Calculated properties

At the DFT-HSE06 level, La4Ti3O12 [R-3] shows a calculated direct band gap of 4.57 eV. When it is measured, the band gap is 3.95 eV (powder, diffuse reflectance onset).

According to DFT-HSE06, lithium calcium phosphate [No. 82] has a calculated direct band gap of 8.20 eV.

According to HSE06+D3, Mg3Al2O3N2 [R3m] has a calculated direct band gap of 5.79 eV, a density ρ of 3.52 g cm⁻³ and an E_compound − E_competing phases of 68 meV per atom.

At the DFT-HSE06 level, Zn2La2SbAsO2 [No. 51] shows a calculated direct band gap of 0.99 eV, a bandgap calculated with spin–orbit coupling (SOC) of 0.82 eV, a density ρ of 6.49 g cm⁻³ and an E_compound − E_competing phases of 9 meV per atom.